With r2SCAN+SOC, we obtain for calcium lanthanum palladium germanide (CaLaPd₄Ge₂) (#187) a DOS near EF (about ±0.2 eV) of 0.543 states/eV per atom.
Calculations on a sheet of TiCl2 (Fmm2) (1 layer) with rev-vdW-DF2 yield a cleaving energy of 0.27 J/m2.
Calculations on ordered Hf₀.₅Zr₀.₅Si₀.₅Ge₀.₅O₄ (#119) with SOGGA yield a mean atomic volume of 11.2 Å^3/atom.
With GGA-PBEsol, we obtain for zinc(II) oxide(112̄0) (#160) (9.7 Å film) an EA of 4.88 eV. Experiment gives ZnO (P63mc) an electron affinity of 4.38 eV ((11-20) face).
Calculations on zirconium iron silicide (Zr₃Fe₂Si₃) (#63) with r²SCAN yield a DOS near EF (about ±0.4 eV) of 0.762 states/eV per atom.
Calculations on the Nb-Ni-Cu-Al compound NbNiCuAl (#216) with r²SCAN yield an enthalpy of formation of -0.30 eV atom⁻¹.
With HSE, we obtain for Cl substituting for C in Ti2AlC MAX phase (P63/mmc) (1 in 8) a substitution energy of 2.22 eV.
Calculations on the (110) surface of Ti-Fe-In compound Ti₂FeIn (#123) (8.2 Å film) with SevenNet-0 (machine-learned potential) yield an E_surf of 1.48 J/m2.
With HSE, we obtain for the (110) surface of Na3BrI2 (I4/mmm) (12.6 Å film) an E_surf of 0.09 J/m2.
With optB88-vdW+U, we obtain for Be₃Mn₄O₁₂SSi₃ (#218) (remark: not the ground state) a net spin moment of 0.87 μB per atom.
Calculations on N substituting for Se in rock-salt ScSe (Fm-3m) (1 in 16) with SOGGA11 (remark: doubtful) yield a substitution energy of 1.02 eV.
With r²SCAN, we obtain for P at the Te position (next to 2 V and 1 Zr) in a sheet of zirconium vanadium telluride (ZrV₂Te₆) (1 in 18) a vacuum work function of 5.25 eV.
Calculations on Se at the O position (site 1 of 2) in niobium oxide (Nb₄O₅) (#137) (1 in 20) with r²SCAN yield a substitution energy of 5.69 eV.
With r²SCAN, we obtain for zirconium nickel silicide (ZrNi₂Si₂) (#129) a mean atomic volume of 13.5 Å^3/atom. When ZrNi2Si2 (I4/mmm) is measured, the volume is 13.61 Å³/atom (diffraction).
Calculations on Cd at the Tl position in rubidium thallium indium iodide (RbTlIn₂I₄) (#10) (1 in 4) with optPBE-vdW (remark: doubtful: it includes the strain energy of another functional's geometry) yield a substitution energy of 1.34 eV.
Calculations on indium bismuthide(010) (#59) (16.9 Å film) with GGA-PBEsol yield a vacuum work function of 4.03 eV.